Computed values

We ran mTASK on Ag2SnCl6 (space group R-3) (-3% biaxial strain in the (0001) plane, other dimensions held) (remark: doubtful) and found that its directionally averaged hole effective mass (harmonic mean) is 2.268 m_e.
When CoNi7 (space group P-6m2) is calculated with GGA-PBEsol, the elastic stiffness constant C44 is 70.04 GPa, the Poisson's ratio (Hill) is 0.321, the polycrystalline P-wave velocity is 6.167 km s⁻¹, the S-wave velocity of the polycrystalline material is 3.164 km s⁻¹ and the Debye temperature from elastic constants is 483.2 K.
We ran GGA-PBEsol on MgTaBi (space group #129) and found that its lowest ω_opt(Γ) (< 0 if imaginary) is 33.06 cm-1.
When WZn6 (space group #225) is calculated with HSEsol, the volume is 15.7 Å³/atom.
We ran DFT-LDA on β-cristobalite SiO2 (space group I-42d) (+2.4% biaxial strain in the (100) plane, other dimensions held) and found that its theoretical direct band gap is 6.072 eV. Experiment gives unstrained SiO2 (P42/mnm) an optical gap of 8.75 eV (single crystal, 290 K, optical absorption threshold).
When VCo4Ga3 (space group #139) is calculated with PET-OMat-S (machine-learned potential), the E_f is -0.29 eV atom⁻¹.
We ran PET-OMAD-S (machine-learned potential) on K2CdSnBr6 (space group R3) and found that its volume is 33.5 Å³/atom.
When chalcopyrite zinc silicon diarsenide (space group #122) (+3.6% strain applied along the [001] axis) is calculated with PET-MAD-S 1.6 (machine-learned potential), the volume is 21.8 Å³/atom.
We ran SOGGA on Zr2CuAl (space group P4/mmm) and found that its E_f is -0.31 eV atom⁻¹.
We ran GGA-PBEsol on NaCaLuH6 (space group #174) (under biaxial strain of +0.8% in the (11-20) plane) and found that its volume is 10.6 Å³/atom.
We ran GGA-PBEsol on tristrontium dibismuthide (space group #167) and found that its bulk modulus B is 24 GPa.
We ran TASK on ZrPt4S7Se3 (space group P3m1) (remark: doubtful: the gap is so narrow that the bands may be crossed or inverted) and found that its theoretical direct band gap is 1.002 eV.
We ran PET-MAD-S 1.6 (machine-learned potential) on TiTaRe3 (space group #42) (under biaxial strain of -1.2% in the (001) plane) and found that its strain-induced change in total energy is 4.599 meV per atom and its ⟨σ∥⟩ (tension positive) is -4.140 GPa.
We ran SevenNet-l3i5 (machine-learned potential) on MgNiO2 (space group Pmmm) and found that its volume is 9.5 Å³/atom.
When Ni5AlAs (space group P4/mmm) is calculated with r2SCAN meta-GGA, the volume is 11.8 Å³/atom.
When Rb2Cu2STe (space group #38) (-3% strain applied along the [010] axis) is calculated with r2SCAN meta-GGA, the theoretical E_gap is 1.69 eV.